DFT results

[r2SCAN+U] Mn3V2O8 (Cmce): formation energy from the elements = -2.30 eV/atom
[PET-MAD, in a cluster expansion on structures that the potential relaxed and DFT didn't] LaPtGe (Amm2), pair: Ge Pt: disordering temperature T_dis (MLIP-CE) = 2087 K, temperature for complete loss of chemical long-range order from an MLIP cluster expansion (CE) = 2310 K, antisite concentration at 1000 K from a cluster expansion fitted to a machine-learned potential = 0.1 %, ordering energy from an MLIP-based cluster expansion = 115 meV atom⁻¹
[r2SCAN+rVV10] BaAgSb (P4/nmm): net magnetization = 0.00 μB per atom
[r2SCAN+rVV10] Cs2KYBr6 (Fm-3m): calculated density = 3.68 g/cm3, energy of cohesion = 3.68 eV/atom
[r2SCAN+rVV10] TlAgF4 (I-4m2): cell volume per atom = 18.8 Å3/atom
[r2SCAN+U] CoUO3 (Pnma): formation energy from the elements = -2.68 eV/atom
[r2SCAN+rVV10] NaVF3 (Fddd): net magnetization = 0.00 μB per atom
[HSE06] KLiBeF4 (P63): calculated Eg^dir = 9.37 eV
[r2SCAN] LiMn2NS (P4/mmm): maximum atomic magnetic moment μ_max = 3.67 μB, magnetization = 0.00 T, ferromagnetic stabilization energy relative to the lowest competing magnetic order = -364 meV per magnetic atom
[r2SCAN+rVV10] RbHoSe2 (R-3m): formation energy from the elements = -2.03 eV/atom
[r2SCAN] Mn3NiN (P4/mmm) (remark: the magnetic order is undecided): maximum atomic magnetic moment μ_max = 4.18 μB, magnetization = 0.49 T, spin polarization ratio at the Fermi energy (absolute value) = 53 %, ferromagnetic stabilization energy relative to the lowest competing magnetic order = -130 meV per magnetic atom
[HSE06] NaLiGeS3 (P31): calculated Eg^dir = 3.41 eV
[PBE] spinel CdCr2Se4 (Fd-3m): calculated energy gap = 0.39 eV; vs expt.: band gap 1.3 eV (300 K)
[r2SCAN] KNa2CoO4 (I-42m): cell volume per atom = 14.5 Å3/atom
[r2SCAN] RuSi3P3 (Cm): calculated density = 3.99 g/cm3, decomposition energy (negative if stable) = 116 meV atom⁻¹, energy of cohesion = 4.68 eV/atom, density of states at the Fermi energy = 0.57 per eV per atom
[r2SCAN] HfNi4Si2 (P42/mnm), no spin: rigidity modulus = 89 GPa, Young's modulus = 234 GPa
[r2SCANh] Ba2CaWO6 (C2/m): net magnetization = 0.00 μB per atom
[r2SCAN+U] CuNi7Mn2O10 (C2/m): maximum atomic magnetic moment μ_max = 4.09 μB, magnetization = 0.43 T, ferromagnetic stabilization energy relative to the lowest competing magnetic order = -77 meV per magnetic atom
[HSE06+D3] LuOF (R-3m): calculated energy gap = 7.01 eV
[r2SCAN+rVV10] AgBiTe2 (P2/m): rigidity modulus = 12.3 GPa, Young's modulus = 33.7 GPa
[an optimally tuned hybrid (PBE-based, with a spin-orbit correction)] BaSrScNbO6 (I-4): calculated smallest vertical gap minus fundamental gap at the optimally tuned hybrid level = 0.00 eV
[r2SCAN] Os3Al4Si (P4/mmm): formation energy from the elements = -0.51 eV/atom
[PBE] IrIn2 (Fddd): calculated density = 11.38 g/cm3, decomposition energy (negative if stable) = -13 meV atom⁻¹, energy of cohesion = 4.14 eV/atom, density of states at the Fermi energy = 0.54 per eV per atom
[HSE06] stannite-type Cu2HgSnTe4: calculated Eg^dir = 0.36 eV
[r2SCAN] HgTi2OTe2 (P4/mmm): net magnetization = 0.00 μB per atom
[r2SCAN] Li2Fe3Ni9AlP6 (P-6): calculated density = 6.17 g/cm3, energy of cohesion = 4.51 eV/atom, density of states at the Fermi energy = 0.489 per eV per atom
[a study of an altermagnet's splitting in HSE06 (with r2SCAN's k-mesh correction)] CoIBr (Cc) (remark: from a coarse k-mesh): HSE06 mean altermagnetic band splitting = 0.087 eV
[r2SCAN+rVV10] NbSiS (P4/nmm): net magnetization = 0.00 μB per atom
[r2SCAN+U] ScV3O5 (Cm): calculated energy gap = 0.57 eV
[r2SCAN+rVV10] Pb2P2Se6 (P21/c): calculated density = 6.06 g/cm3, energy of cohesion = 3.37 eV/atom; vs expt.: density 6.14 g/cm³
[r2SCAN] La2Au3Zn3Sb2 (P-4m2): calculated density = 9.64 g/cm3, decomposition energy (negative if stable) = 128 meV atom⁻¹, energy of cohesion = 3.39 eV/atom, density of states at the Fermi energy = 0.44 per eV per atom
[r2SCAN+U] Ba2GdNiO6 (Fm-3m): formation energy from the elements = -2.40 eV/atom